| Formula | Space group | System | Method | Result | measured |
|---|---|---|---|---|---|
| alpha-lead monoxide | P4/nmm | +2% axial strain along [110] at fixed cross-section | HSE | theoretical smallest direct gap 3.174 eV | unstrained PbO (P4/nmm): smallest direct gap 2.84 eV (300 K, optical absorption) |
| silicon dioxide (SiO2) | P6222 | +1.6% axial strain along [0001] at fixed cross-section | r²SCAN | theoretical smallest direct gap 6.372 eV | unstrained SiO2 (P42/mnm): optical gap 8.75 eV (single crystal, 290 K, optical absorption threshold) |
| ordered Cd0.2Zn0.8S0.4Se0.6 | Imm2 | under biaxial strain of -3% in the (100) plane | HSE | theoretical smallest direct gap 2.315 eV; hole mass (harmonic mean over directions) 0.344 m_e; energy relative to the unstrained cell 15.42 meV/atom; mean in-plane stress, positive in tension -3.623 GPa | - |
| Ge2H6O2S | Cmcm | -2.25% [010] uniaxial strain | PBEsol+D3(BJ) | theoretical smallest direct gap 3.088 eV | - |
| Pb5CdSe3Te3 | P3m1 | -4.5% biaxial strain in (11-20), no Poisson relaxation | HSE | theoretical smallest direct gap 0.727 eV; hole mass (harmonic mean over directions) 0.161 m_e; mean in-plane stress, positive in tension -6.307 GPa | - |
| WSSe | P3m1 | - | N12-SX | theoretical smallest direct gap 1.158 eV | WSSe (alloy, P63/mmc): optical gap 1.77 eV (1 layer, micro-photoluminescence peak) |
| Sn5SiN8 | R-3m | - | HSE | theoretical smallest direct gap 1.615 eV | - |
| Ag2ZrWO6 | R3 | - | HSE | theoretical smallest direct gap 3.740 eV | - |
| CH7Ga3O | P-1 | -3.6% biaxial strain in the (010) plane, other dimensions held | HSE06+D3(BJ) | theoretical smallest direct gap 3.637 eV | - |
| C3Si | Pmma | under biaxial strain of +4.5% in the (001) plane | rSCAN | theoretical smallest direct gap 0.891 eV | - |
| CuAg3Cd2Ge2S2Te6 | P1 | 8 GPa | HSE | theoretical smallest direct gap 1.359 eV | - |
| C10H8BrN3O2 | P21/m | under biaxial strain of +1% in the (001) plane | TPSSh | theoretical smallest direct gap 3.200 eV | - |